Simulation summary

C2H3As [Cmc21, orthorhombic] by r2SCAN+D3(BJ) → hole mass (harmonic mean over directions) 1.728 m_e
KPtH3 (potassium platinum hydride) [P63/mmc, hexagonal] by DFT (r2SCAN) → formation energy -0.28 eV per atom
intermetallic Cr2NiAu [P4/mmm, tetragonal], -1.2% [110] uniaxial strain by DFT-PBEsol → mean transverse strain 0.246 %
Zr4SiN5 [R-3m, rhombohedral] by DFT-PBEsol → formation energy -1.50 eV per atom
intermetallic FePtPdMn [I-4m2, tetragonal] by DFT-PBEsol (remark: not the ground state) → density of states within about 0.2 eV of the Fermi level 0.984 states/eV per atom, mean Fermi velocity 2.792 10⁵ m/s, spin polarisation near the Fermi level -44.08 %, largest spin moment on one atom 3.511 μB, magnetocrystalline anisotropy (positive for an easy axis) 1.220 meV/atom, magnetocrystalline anisotropy per volume (positive for an easy axis) 14.24 MJ/m³
intermetallic Mg3RuPd2Pb3 [P-62m, hexagonal] by PET-OMAD-S (machine-learned potential) → shear modulus (Hill average) 29.35 GPa, Young's modulus (Hill average) 79.03 GPa, elastic constant C11 133.8 GPa, elastic constant C12 85.23 GPa, elastic constant C13 62.03 GPa, elastic constant C33 101.6 GPa
2H-ScCuO2 [P63/mmc, hexagonal], uniaxially strained by +1.5% along [0001], zero transverse strain by GLLB-SC → electron effective mass 0.72 electron masses
HgZnS2 (mercury zinc sulfide) [R3m, rhombohedral] by AM05 (remark: without LO-TO splitting) → highest zone-center phonon 318 cm⁻¹
Cu2ZnCl4 [I-42m] by r2SCAN+rVV10 → theoretical band gap 1.58 eV
Fe2Ni7 [P-62m], -1.2% biaxial strain in the (10-10) plane by EAM (force field) → volume 10.8 Å³ per atom
Au3Cu [Pm-3m] by hybrid DFT (HSE06) → volume 16.3 Å³ per atom; vs observed: volume = 15.76 Å³/atom (diffraction)
ZnCd3STe3 [P3m1, trigonal] by PET-OMat-S (machine-learned potential) → volume 32.2 Å³ per atom
Sr3RuO6 [C2/m], -1% uniaxial strain along [100] by DFT (r2SCAN) → longest distance from Sr to its first shell of neighbours 2.568 Å, mean transverse strain 0.278 %
PrAg7O12 (praseodymium silver oxide) [Im-3, cubic], +0.75% [110] uniaxial strain by DFT (r2SCAN) → density 7.451 g/cm³, mean distance to the nearest neighbour 2.085 Å, shortest distance from Pr to its first shell of neighbours 2.699 Å, longest distance from Pr to its first shell of neighbours 2.717 Å, mean transverse strain -0.279 %
C6H12Se2 [P-1, triclinic], at 1.5 gigapascals by HSE06+D3 → electron effective mass 2.13 electron masses
V3MnAl2C2 (vanadium manganese aluminum carbide) [P3m1, trigonal] by DFT-PBEsol → density of states within about 0.2 eV of the Fermi level 0.660 states/eV per atom, spin polarisation near the Fermi level 13.74 %, largest spin moment on one atom 1.434 μB
Cs3VTe4 (cesium vanadium telluride) [I-43m, cubic] by r2SCAN+D3(BJ)-ATM → electron effective mass 1.13 electron masses
SrBiO3 (strontium bismuth oxide) [P21/c, monoclinic], (010) plane strained biaxially by -1.5% by DFT (r2SCAN) → electron effective mass 0.37 electron masses
Mo3VS8 (molybdenum vanadium sulfide) [P-6m2, hexagonal], +1.5% biaxial strain in (0001), no Poisson relaxation by vdW-DF2 → magnetic moment 0.08 μB per atom
intermetallic Pt2Ni3Al5 [C2/m, monoclinic], (001) plane strained biaxially by +3% by DFT (r2SCAN) → lattice constant a 13.16 Å, lattice constant b 4.247 Å, lattice constant c 5.077 Å, density 8.700 g/cm³, mean distance to the nearest neighbour 2.493 Å, shortest distance from Ni to its first shell of neighbours 2.461 Å
RbMnGeO4 [Pna21, orthorhombic] by PBE+U → formation energy -2.03 eV per atom
Cd5HgS5Te [P3m1, trigonal] by Stillinger-Weber (force field) → elastic constant C44 30.33 GPa, Poisson's ratio (Hill average) 0.267, longitudinal speed of sound in a polycrystal 4.330 km/s, transverse speed of sound in a polycrystal 2.442 km/s, elastic Debye temperature 272.2 K
intermetallic ZrPd5Ga [P4/mmm, tetragonal] by hybrid DFT (HSE06) → bulk modulus 163 GPa
beta-lead dioxide, (001) plane strained biaxially by +3% by SCAN+rVV10 → energy relative to the unstrained cell 11.15 meV/atom, mean in-plane stress, positive in tension 4.488 GPa